First-principles data

As1 Ga8 N2 P3 Sb2 (C2) by HSE06 → average volume per atom 20 Å^3/atom
Au2 Cu2 Pd1 Zn2 (C2/m) by PET-OMAD-S (machine-learned potential) → average volume per atom 14 Å^3/atom
Ru2Co2NiSi10 (C2/m) by r2SCAN → average volume per atom 13 Å^3/atom
TiTaCo4Ni2 (Pmm2) by EAM (force field) → average volume per atom 12 Å^3/atom
Co1 Ni1 Pt2 (P4/mmm) by SevenNet-l3i5 (machine-learned potential) → average volume per atom 13 Å^3/atom
Cr1 V5 (P63/mmc) by r2SCAN → average volume per atom 13 Å^3/atom
Y2Al (Pnma) by PET-OMat-S (machine-learned potential) → average volume per atom 27 Å^3/atom
Bi2Se3 (R-3c) by r2SCAN → average volume per atom 31 Å^3/atom [expt.: Bi2Se3 (R-3m): volume = 28.38 Å³/atom (diffraction)]
Fe3 Hf2 Mn1 (R-3m) by PBEsol → average volume per atom 14 Å^3/atom
Pb1 Se3 Sn3 Te1 (Amm2) by PET-OMAD-S (machine-learned potential) → average volume per atom 28 Å^3/atom
PrCu2Ge2 (I4/mmm) by r2SCAN → average volume per atom 18 Å^3/atom
Fe1 In1 Zr2 (P4/mmm) by r2SCAN (remark: doubtful: it relaxed to a cell whose proportions differ from the given one's by over 8%) → average volume per atom 20 Å^3/atom
Au2 La3 Mg3 Pd1 (P-62m) by r2SCAN → average volume per atom 25 Å^3/atom
Ir1 Mg2 Zn2 (C2/c) by PBEsol → average volume per atom 15 Å^3/atom
D019 MoRh3 (P63/mmc) by PBEsol → average volume per atom 14 Å^3/atom [expt.: volume = 14.02 Å³/atom (diffraction)]
ordered Cs1.5Rb0.5NaAs (P3m1) by HSE06 → average volume per atom 41 Å^3/atom